DFT results

Task: estimate the r2SCAN+rVV10 result for Sb2TeI (R-3m).
Answer: compression modulus 23 GPa

Q: What does r²SCAN give for CdCr2SeS3 (Imm2)?
A: The compression modulus is 84 GPa.

Task: estimate the r²SCAN result for hexagonal Bi3CuZr5 (#193).
Answer: compression modulus 111 GPa

Task: estimate the r2SCAN+U result for monoclinic CoNb2O21P6 (#14).
Answer: compression modulus 38 GPa

Q: What does r²SCAN give for tetragonal PScTi (#129)?
A: The compression modulus is 126 GPa.

Q: What does r²SCAN give for tetragonal BeHg3S4 (#121)?
A: The compression modulus is 67 GPa.

Experimentally, BaF4Mg (orthorhombic, Cmc21) has a bulk modulus of 60.65 GPa (293 K, adiabatic, Hill average of single-crystal constants, ultrasonic pulse).
Task: estimate the r2SCAN+rVV10 result for orthorhombic BaF4Mg (#63).
Answer: compression modulus 64 GPa

Q: What does r2SCAN+U give for La4MgMo2O12 (P-1)?
A: The compression modulus is 145 GPa.

Task: estimate the r²SCAN result for L10 CoPt.
Answer: compression modulus 230 GPa

Q: What does r²SCAN give for tetragonal Ag4Se4Zr (#121)?
A: The compression modulus is 44 GPa.

Task: estimate the r²SCAN result for ZnB4O7 (Cmcm).
Answer: compression modulus 237 GPa

Q: What does r²SCAN give for orthorhombic HfReTa (#74)?
A: The compression modulus is 219 GPa.

Q: What does r2SCAN+U+rVV10 give for Rb2Zn(SO4)2·6H2O (P21/c)?
A: The compression modulus is 30 GPa.

Measurements on Sb2Ta (C2/m) find a bulk modulus of 131.2 GPa (monoclinic, third-order Birch-Murnaghan fit, high-pressure synchrotron XRD).
Task: estimate the r²SCAN result for monoclinic Sb2Ta (#12).
Answer: compression modulus 109 GPa

Task: estimate the r2SCAN+U result for triclinic NiO10Te2V2 (#2).
Answer: compression modulus 68 GPa

Task: estimate the r²SCAN result for tetragonal GaO4Sb (#109).
Answer: compression modulus 209 GPa

Q: What does r²SCAN give for Ti3Se (Cmcm)?
A: The compression modulus is 136 GPa.

Task: estimate the r²SCAN result for tetragonal FeIr4 (#87).
Answer: compression modulus 320 GPa

Q: What does r²SCAN give for tetragonal AgBa2O4Sc (#123)?
A: The compression modulus is 91 GPa.

Q: What does r2SCAN+rVV10 give for Pb4Te3Se (P2/c)?
A: The compression modulus is 47 GPa.

Task: estimate the r²SCAN result for rhombohedral Co4GaGe3 (#146).
Answer: compression modulus 172 GPa

Task: estimate the r²SCAN result for tetragonal GaNbZr (#139).
Answer: compression modulus 139 GPa

As measured, Mo2Zr (Fd-3m) has a bulk modulus of 200.4 GPa (longitudinal and transverse sound velocities).
Q: What does r²SCAN give for cubic Laves phase Mo2Zr?
A: The compression modulus is 196 GPa.

Task: estimate the r²SCAN result for hexagonal CoRu7 (#187).
Answer: compression modulus 314 GPa